Calculated properties

WC predicts that Nb₂VBi (P4/mmm) has a density of states within about 0.4 eV of the Fermi level of 0.779 states/eV per atom.
r2SCAN meta-GGA predicts that Ba₂Ag₅BiS₆ (C2/m) has a volume of 23.7 Å³/atom.
WC gives Hf₃NbRh₂ (P4/mmm) a density of states within about 0.2 eV of the Fermi level of 0.708 states/eV per atom.
rVV10 gives VInSbF₆ (P3) (biaxially strained by +2% in the (0001) plane) a calculated band gap of 0.52 eV.
HSE06 hybrid DFT gives CsKAuAs (Ama2) (remark: without LO-TO splitting) a highest zone-center phonon frequency of 205 cm-1.
DFT (PBEsol) gives Cu₄Sn (I4/m) a density of states within about 0.4 eV of the Fermi level of 0.262 states/eV per atom and a highest zone-centre vibration of the computed cell of 210.4 cm⁻¹.
DFT (PBEsol) predicts that Ag₂CdGeTe₄ (I4̄2m) has a bulk modulus of 47 GPa.
r2SCAN meta-GGA gives ordered Cs₀.₅Rb₀.₅CaBi (P4mm) a formation energy of -0.91 eV/atom.
HSE06 hybrid DFT predicts that ordered Sn₁.₅GeSi₀.₅N₄ (R3m) (P = 6 GPa) has a calculated smallest direct gap of 2.182 eV.
MS1 gives MgAu₂Sn (P4/mmm) (remark: doubtful) a mean Fermi velocity of 12.02 10⁵ m/s.
DFT-LDA predicts that Cd3HgZn3Se7 (R3m) has a formation energy of -0.52 eV/atom.
rigid-ion Morse (force field) gives ordered Si₀.₇₅Ge₀.₂₅O₂ (Cc) a volume of 12.2 Å³/atom.
HSE06 hybrid DFT gives delafossite copper aluminum oxide (R3̄m) a calculated band gap of 3.48 eV.
DFT (PBEsol) gives Li₃NbS₃Te (R3m) (biaxially strained by +2% in the (0001) plane) an energy relative to the unstrained cell of 1.078 meV/atom and a mean in-plane stress, positive in tension of 0.303 GPa.
HSE06 hybrid DFT predicts that CsLi₂Sb (Fm3̄m) (remark: without LO-TO splitting) has a highest zone-center phonon frequency of 188 cm-1.
EAM (force field) predicts that Mg₂PdAl (P6₃/mmc) has a shear modulus (Hill average) of 17.94 GPa, a Young's modulus (Hill average) of 49.05 GPa, an elastic constant C11 of 100.9 GPa, an elastic constant C12 of 72.60 GPa, an elastic constant C13 of 39.40 GPa and an elastic constant C33 of 72.00 GPa.
DFT-LDA predicts that ordered ZnGaSnSb₂.₅P₀.₅ (C2) (remark: doubtful: it includes the strain energy of another functional's geometry) has a formation energy of -0.02 eV/atom.
HSE06 hybrid DFT predicts that Y₂PS (C2/m) has a density of states within about 0.4 eV of the Fermi level of 0.287 states/eV per atom.
GFN1-xTB (tight binding) gives In₅NP₃As (Imm2) (uniaxial [100] strain of -2%) a lowest optical phonon at the zone centre (negative if imaginary) of 23.39 cm⁻¹.
DFT (PBEsol) gives RuAl2 (I4/mmm) a formation energy of -0.66 eV/atom.
DFT (PBEsol) gives Ta₂Mo₂CN (Pm) a longitudinal speed of sound in a polycrystal of 6.149 km/s, a transverse speed of sound in a polycrystal of 3.386 km/s and an elastic Debye temperature of 480.3 K.
r2SCAN+D3(BJ) predicts that ordered GaTe₀.₂₅Se₀.₇₅ (Pm) has a volume of 26.1 Å³/atom.
DFT-LDA predicts that NbMoS₃Se (P3m1) (uniaxial [112̄0] strain of +1.5%) has a density of states within about 0.2 eV of the Fermi level of 0.461 states/eV per atom, an energy relative to the unstrained cell of 2.033 meV/atom and a uniaxial stress, positive in tension of 2.573 GPa.
r2SCAN meta-GGA predicts that Y₆InBiO₂ (Fm3̄m) (uniaxial [110] strain of +1%) (remark: without LO-TO splitting) has a highest zone-center phonon frequency of 365 cm-1.
HSEsol predicts that TaTi₃Si₄ (Pm) has a density of states within about 0.2 eV of the Fermi level of 0.363 states/eV per atom.
DFT (PBEsol) gives CoNi3Si8 (Pm-3m) (-0.75% uniaxial strain along [110]) an electron-phonon coupling constant λ of 0.166 and an electrons' mean free path at 300 K of 26.70 nm.
CHGNet 0.3.0 (machine-learned potential) predicts that Sn₂HfO₄ (P4₂/mbc) has a lowest optical phonon at the zone centre (negative if imaginary) of 43.11 cm⁻¹.
As measured, Ag0.5Au0.5 (alloy, Fm-3m) has a formation enthalpy of -0.95 kcal/mol (solid solution). DFT (PBEsol) predicts that AuAg (Pmmn) has a formation energy of -0.04 eV/atom.
HSE06 hybrid DFT gives Ir2B3 (P63/mmc) a lowest optical phonon at the zone centre (negative if imaginary) of 78.18 cm⁻¹.
DFT (PBEsol) predicts that SnCd₄SeTe₄ (R3m) (remark: doubtful) has a hole mass (harmonic mean over directions) of 0.319 m_e.
Experiment gives InN (F-43m) a highest zone-centre phonon of 457 cm⁻¹ (film, Raman scattering). DFT-LDA predicts that indium nitride (remark: without LO-TO splitting) has a highest zone-center phonon frequency of 579 cm-1.
Measurements on ZrPd2Sn (I4/mmm) find an electron–phonon coupling constant of 0.49 (by McMillan's formula, inverted McMillan formula from Tc and the Debye temperature). r2SCAN meta-GGA gives ZrPd₂Sn (P6₃/mmc) a resistivity from phonons at 300 K (in the basal plane) of 34.37 μΩ cm, a resistivity from phonons at 300 K (along c) of 121.0 μΩ cm, an electron-phonon coupling constant λ of 0.700 and an electrons' mean free path at 300 K of 4.726 nm.